First-principles data

Compound; Space group; System; Functional; Remark; Result; lab value
WZr; Fd3̄m, #227; -; HSE06 hybrid DFT; -; "density of states within about 0.2 eV of the Fermi energy 0.847 states/eV per atom; average vF 6.549 10⁵ m/s"; -
Mo₂SiP; Pmn2₁, #31; -; DFT (PBEsol); -; electron-phonon resistivity at 300 K 45.6 μΩ·cm; -
Nb₃Ta₃As₃Sb₂P; C2, #5; at 6 GPa; vdW-DF2; -; lowest optical-branch frequency at the BZ center (negative for an imaginary mode) 76.26 cm⁻¹; -
L10 IrTa; -; uniaxial strain ε = +1.5% along [100]; HSE06 hybrid DFT; -; average volume per atom 15.8 A^3/atom; unstrained IrTa (Pmma): volume 15.47 Å³/atom (diffraction)
wulfenite (MoPbO₄); -; -; HSE06+BSE; -; "lowest direct exciton binding energy 0.431 eV; energy of the lowest optically active exciton 3.452 eV; n_BSE(589 nm) 2.515"; refractive index 2.4 (wulfenite, at 589 nm)
Mg₄Ra₂Se₅S; C2, #5; -; DFT (PBEsol); -; B0 49 GPa; -
MgCuZnCdSe4; I-4; at 6 GPa; PET-OMAD-S (machine-learned potential); without LO-TO splitting; ω_max(Γ) 329 cm⁻¹; -
HgCdC4N4S4; I-4; -; r2SCAN meta-GGA; -; "lattice parameter along the a axis 11.62 Å; volumetric mass density 3.160 g/cm^3; mean distance to the closest neighbouring atom 1.476 Å; minimum first-shell coordination distance d_min of N 1.166 Å; longest N–neighbour distance in the first coordination sphere 1.166 Å"; a = 11.487 Å (X-ray diffraction), density 3.25 g/cm³ (calculated from X-ray cell)
SnSi₂; I4₁/amd, #141; -; HSE06 hybrid DFT; -; theoretical direct band gap 0.630 eV; -
YRu2P2; I4/mmm; -; DFT (PBEsol); -; average volume per atom 15.2 A^3/atom; -
SnCu₂Ca; R3̄m, #166; -; r2SCAN meta-GGA; -; average volume per atom 20.7 A^3/atom; -
TiLaBN; P4/nmm, #129; -; r2SCAN meta-GGA; -; formation energy -0.92 eV/atom; -
CdZr₃Rh₂; Fmmm, #69; -; HSE06 hybrid DFT; -; formation energy -0.31 eV/atom; -
costibite CoSbS; Pmn2₁, #31; -; PET-OMat-S (machine-learned potential); -; average volume per atom 17.2 A^3/atom; volume 17.15 Å³/atom (diffraction)
SrBa; Pm3̄m, #221; -; PET-OMAD-S (machine-learned potential); -; B0 10 GPa; -
NbHfCo₄Si₄; Cmmm, #65; -; MACE-MPA-0 (machine-learned potential); -; average volume per atom 13.0 A^3/atom; -